Calculated properties

r²SCAN run on BaSnF6 [P2/m] finished: density = 4.753 g/cm³, mean distance to the nearest neighbour = 2.152 Å, lattice constant a = 4.583 Å, lattice constant b = 3.733 Å, lattice constant c = 7.558 Å, β of the conventional cell = 90.01 °
GGA-PBEsol run on Sn4GeC3 [P-43m] finished: density = 6.476 g/cm³, mean distance to the nearest neighbour = 2.275 Å, lattice constant a = 5.309 Å, mean distance from the Sn site to its 4 nearest neighbours = 2.303 Å
GGA-PBEsol run on HgMnSSe [R3m] finished: density = 7.558 g/cm³, mean distance to the nearest neighbour = 2.567 Å, lattice constant a = 3.268 Å, lattice constant c = 26.12 Å, mean distance from the Hg site to its 6 nearest neighbours = 3.268 Å
GGA-PBE run on Li2Cu4BiAsO8 [P4mm] finished: density = 5.620 g/cm³, mean distance to the nearest neighbour = 1.969 Å, lattice constant a = 6.845 Å, lattice constant c = 4.288 Å, mean distance from the Cu site to its 4 nearest neighbours = 1.950 Å
GGA-PBE run on CoZnSn8 [C222] finished: density = 7.276 g/cm³, mean distance to the nearest neighbour = 2.725 Å, lattice constant a = 6.495 Å, lattice constant b = 11.62 Å, lattice constant c = 6.497 Å, mean distance from the Co site to its 8 nearest neighbours = 2.708 Å
GGA-PBEsol run on ferrous chloride [Pnn2] finished: density = 3.650 g/cm³, mean distance to the nearest neighbour = 2.401 Å, lattice constant a = 5.507 Å, lattice constant b = 5.796 Å, lattice constant c = 3.612 Å, mean distance from the Fe site to its 4 nearest neighbours = 2.412 Å; vs experiment: FeCl2 (lawrencite, R-3m): density = 3.16 g/cm³ (specific gravity)
GGA-PBEsol run on Hf2ZrSiO8 [I-4m2] finished: density = 7.016 g/cm³, mean distance to the nearest neighbour = 1.841 Å, lattice constant a = 6.692 Å, lattice constant c = 6.388 Å, mean distance from the Zr site to its 4 nearest neighbours = 1.926 Å
GGA-PBEsol run on titanium dioxide [Fd-3m] finished: density = 1.826 g/cm³, mean distance to the nearest neighbour = 1.806 Å, lattice constant a = 8.344 Å, shortest distance from Ti to another atom = 1.806 Å; vs experiment: TiO2 (rutile, P42/mnm): density = 4.17 g/cm³
GGA-PBE run on B2 NiAl [Pm-3m], +2% uniaxial strain along [110] finished: density = 5.812 g/cm³, mean distance to the nearest neighbour = 2.499 Å, shortest distance from Ni to its first shell of neighbours = 2.499 Å, longest distance from Ni to its first shell of neighbours = 2.531 Å, mean transverse strain = -0.485 %; vs experiment: unstrained NiAl (Pm-3m): density = 5.9 g/cm³ (298 K)
GGA-PBEsol run on pyrite-type palladium diselenide, under uniaxial strain of -2.4% in the [110] direction finished: density = 7.581 g/cm³, mean distance to the nearest neighbour = 2.486 Å, shortest distance from Pd to its first shell of neighbours = 2.537 Å, longest distance from Pd to its first shell of neighbours = 2.593 Å, mean transverse strain = 0.948 %; vs experiment: unstrained PdSe2 (distorted pyrite-type orthorhombic, Pbca): density = 6.77 g/cm³
GGA-PBEsol run on Pt3Au [Pm-3m] finished: density = 21.03 g/cm³, mean distance to the nearest neighbour = 2.795 Å, lattice constant a = 3.953 Å, mean distance from the Pt site to its 12 nearest neighbours = 2.795 Å
GGA-PBEsol run on IrNi3Si8 [Cmmm] finished: density = 6.032 g/cm³, mean distance to the nearest neighbour = 2.347 Å, lattice constant a = 7.748 Å, lattice constant b = 10.86 Å, lattice constant c = 3.882 Å, mean distance from the Ir site to its 8 nearest neighbours = 2.418 Å
GGA-PBEsol run on rock-salt ZrO [Fm-3m] finished: density = 7.604 g/cm³, mean distance to the nearest neighbour = 2.271 Å, lattice constant a = 4.541 Å, mean distance from the O site to its 6 nearest neighbours = 2.271 Å; vs experiment: a = 4.62 Å (diffraction)
GGA-PBEsol run on Ba3SrTe4 [Pm-3m], +2% uniaxial strain along [110] finished: density = 5.138 g/cm³, mean distance to the nearest neighbour = 3.430 Å, shortest distance from Ba to its first shell of neighbours = 3.430 Å, longest distance from Ba to its first shell of neighbours = 3.450 Å, mean transverse strain = -0.623 %
GGA-PBE run on In5GaSb6 [Pm] finished: density = 5.387 g/cm³, mean distance to the nearest neighbour = 2.809 Å, lattice constant a = 8.036 Å, lattice constant b = 4.639 Å, lattice constant c = 11.36 Å, β of the conventional cell = 90.00 °
GGA-PBEsol run on ZrSe2 [Pbcn] finished: density = 5.574 g/cm³, mean distance to the nearest neighbour = 2.623 Å, lattice constant a = 5.919 Å, lattice constant b = 7.661 Å, lattice constant c = 19.65 Å, mean distance from the Se site to its 3 nearest neighbours = 2.663 Å; vs experiment: ZrSe2 (P-3m1): density = 5.47 g/cm³
GGA-PBEsol run on Cr2Pt2SnSb [R3m] (remark: not the ground state) finished: density = 10.65 g/cm³, mean distance to the nearest neighbour = 2.637 Å, lattice constant a = 4.324 Å, lattice constant c = 21.22 Å, mean distance from the Cr site to its 4 nearest neighbours = 2.650 Å
GGA-PBE run on Na2LiSb3S6 [P2/m] finished: density = 3.984 g/cm³, mean distance to the nearest neighbour = 2.669 Å, lattice constant a = 6.702 Å, lattice constant b = 3.948 Å, lattice constant c = 9.630 Å, β of the conventional cell = 92.76 °
GGA-PBEsol run on HfVO4 [P21/c] finished: density = 7.399 g/cm³, mean distance to the nearest neighbour = 1.937 Å, lattice constant a = 5.522 Å, lattice constant b = 4.692 Å, lattice constant c = 5.542 Å, β of the conventional cell = 113.5 °
GGA-PBE run on Ga2AlN2Sb [I-4m2] finished: density = 5.334 g/cm³, mean distance to the nearest neighbour = 2.131 Å, lattice constant a = 3.159 Å, lattice constant c = 19.73 Å, mean distance from the N site to its 4 nearest neighbours = 1.948 Å
GGA-PBEsol run on B2 ScCu finished: density = 5.425 g/cm³, mean distance to the nearest neighbour = 2.784 Å, lattice constant a = 3.214 Å, mean distance from the Cu site to its 8 nearest neighbours = 2.784 Å; vs experiment: a = 3.257 Å (experimental lattice constant quoted from earlier work)
GGA-PBE run on CaCd2ZnO4 [P3m1] finished: density = 5.102 g/cm³, mean distance to the nearest neighbour = 2.141 Å, lattice constant a = 3.595 Å, lattice constant c = 11.46 Å, mean distance from the Ca site to its 4 nearest neighbours = 2.218 Å
GGA-PBE run on TiSi2O6 [C2] finished: density = 2.408 g/cm³, mean distance to the nearest neighbour = 1.653 Å, lattice constant a = 9.473 Å, lattice constant b = 5.052 Å, lattice constant c = 5.766 Å, β of the conventional cell = 91.18 °
rev-vdW-DF2 run on FeSbSe4 [P-6m2] finished: density = 6.127 g/cm³, mean distance to the nearest neighbour = 2.640 Å, lattice constant a = 3.564 Å, lattice constant c = 12.16 Å, mean distance from the Sb site to its 6 nearest neighbours = 2.809 Å